Calculated properties

Gd2IrGe3 (space group P63/mmc) / PBE+U / net spin moment 0.00 Bohr magnetons per atom
CoCuAl2 (space group P2/m, no. 10) / revPBE (remark: doubtful: it includes the strain energy of another functional's geometry) / enthalpy of formation -0.15 eV/atom
Cu3Ag3Sn2 (space group P4mm), at 10 GPa / GGA-PBE / volume 15.9 Å3/atom
Ta2GeC (space group Immm, no. 71) / PET-OMAD-S (machine-learned potential) (remark: without LO-TO splitting) / highest phonon wavenumber at q = 0 (without LO–TO splitting) 803 1/cm
ZrSnSe4 (space group C2/m, no. 12), ε_[001] = -1%, uniaxial / PBE+D3(BJ) / volume 25.0 Å3/atom
TiMoN2 (space group P-3m1, no. 164), under 5 GPa / PBE+SOC / calculated bandgap energy 0.00 eV
LiAu7O4 (space group C2/m) / GGA-PBEsol / direction-averaged hole mass m_h (harmonic mean) 0.237 m_0
CdZnO2 (space group R3m) / PET-MAD-S 1.6 (machine-learned potential) / lowest optical phonon frequency at Γ (imaginary shown as negative) 63.60 1/cm
cuprous bromide, 2D sheet / LDA / conduction band minimum below the vacuum level 3.27 eV
LaIn3 (space group Pm-3m, no. 221) / GGA-PBE / c44 30.06 GPa / VRH Poisson's ratio 0.265 / longitudinal wave velocity of the polycrystalline aggregate 3.460 km/s / S-wave velocity of the polycrystalline material 1.958 km/s / Debye temperature Θ_D from the average sound velocity 214.6 K; vs experiment: Debye temperature = 194 K (calorimetric, specific heat at 1.5-4.2 K)
NaLaZr2O6 (space group P4/mmm, no. 123), under 2 GPa / GGA-PBE / relative volume change -1.240 %
magnesium carbonate (space group Pnma, no. 62) / GGA-PBE (remark: doubtful) / direction-averaged hole mass m_h (harmonic mean) 4.737 m_0
ordered LiTa0.5Nb0.5O3 (space group Cm, no. 8) / HSE06@PBE / calculated lowest direct band-gap energy E_dir 5.143 eV
GeBi3SbTe7 (space group P3m1, no. 156) / LDA / direction-averaged hole mass m_h (harmonic mean) 0.075 m_0
Ni4MgSn (space group P-6m2, no. 187), under 10 GPa / revPBE / volume 13.0 Å3/atom
ordered Hf0.5Zr0.5O2 (space group Pmmn, no. 59), ε_[100] = -1%, uniaxial / GGA-PBE / distance from Hf to its farthest first-shell neighbor 2.073 angstrom / mean transverse strain ε_trans 0.360 %
ordered HfSnS3.5Te0.5 (space group Cm, no. 8), under 2 GPa / GGA-PBEsol / volume 22.7 Å3/atom
body-centered cubic gold / MACE-MPA-0 (machine-learned potential) / c11 132.8 GPa / c12 142.8 GPa / c44 52.00 GPa
gold monobromide, 2D sheet, +3% in-plane uniaxial strain perpendicular to the shortest lattice vector / GGA-PBEsol / lattice parameter b 5.913 angstrom / thickness d from the bottommost to the topmost atom 4.030 angstrom / transverse in-plane strain ε_trans -1.963 %
TaNbCo6 (space group P4/mmm), -1.2% biaxial strain in the (100) plane / GGA-PBE / unit-cell edge length c 7.175 angstrom / mass per unit volume 11.02 g/cc / average nearest-neighbor distance ⟨d_NN⟩ 2.536 angstrom / minimum first-shell distance around Ta 2.539 angstrom / distance from Ta to its farthest first-shell neighbor 2.569 angstrom / strain perpendicular to the (100) plane 1.127 %
BiSb3Se6 (space group R3m, no. 160) / PET-OMat-S+D3(BJ) (machine-learned potential) / c44 22.79 GPa
IrRu3 (space group Pm-3m) / GGA-PBEsol / volume 13.5 Å3/atom
lithium zinc phosphate (space group I-4, no. 82), ε_[001] = -1%, uniaxial / GGA-PBEsol / conduction-band effective mass 0.53 m_0
FeCoSi4 (space group Imma, no. 74) / MACE-MPA-0 (machine-learned potential) / bulk modulus B_0 165 GPa
Ru7Co (space group Amm2, no. 38), ε_[001] = +0.5%, uniaxial / GGA-PBEsol / unit-cell parameter a 2.671 angstrom / lattice parameter b 8.392 angstrom / unit-cell edge length c 9.265 angstrom / mass per unit volume 12.26 g/cc / average nearest-neighbor distance ⟨d_NN⟩ 2.583 angstrom / minimum first-shell distance around Ru 2.573 angstrom
WMo2AlN4 (space group Cm, no. 8), (001) plane strained biaxially by +0.75% / GGA-PBE / density of states within about 0.2 eV of the Fermi energy 0.360 states/eV per atom / elastic strain energy 0.938 meV atom⁻¹ / average in-plane normal stress (+ tensile, − compressive) 1.627 GPa
tausonite (strontium titanium oxide) / GGA-PBEsol / mass per unit volume 5.187 g/cc / average nearest-neighbor distance ⟨d_NN⟩ 2.105 angstrom / unit-cell parameter a 3.887 angstrom / average nearest-neighbor distance at the 6-coordinate Ti site 1.944 angstrom; vs experiment: density = 5.13 g/cm³ (specific gravity), a = 3.905 Å (diffraction)
cubic perovskite PbSnO3 (space group Pm-3m), at 5 GPa / SevenNet-l3i5 (machine-learned potential) / volume 13.6 Å3/atom; vs experiment: PbSnO3 (Fd-3m) at ambient pressure: volume = 15.39 Å³/atom (diffraction)
Al4Ga3N5As2 (space group R3m, no. 160) / PET-OMat-S (machine-learned potential) / volume 14.1 Å3/atom
La2ZrN2S2 (space group P-6m2, no. 187) / GGA-PBE / mass per unit volume 5.279 g/cc / average nearest-neighbor distance ⟨d_NN⟩ 2.515 angstrom / unit-cell parameter a 3.722 angstrom / unit-cell edge length c 12.09 angstrom / average nearest-neighbor distance at the 6-coordinate La site 2.741 angstrom
NaAgO2 (space group C2/m, no. 12), [010], [100] shear strain component = +4.5% / GGA-PBEsol / average nearest-neighbor distance ⟨d_NN⟩ 2.092 angstrom / minimum first-shell distance around Na 2.370 angstrom / distance from Na to its farthest first-shell neighbor 2.451 angstrom
InGa4AlN6 (space group Cm, no. 8) / GGA-PBE / conduction-band effective mass 0.15 m_0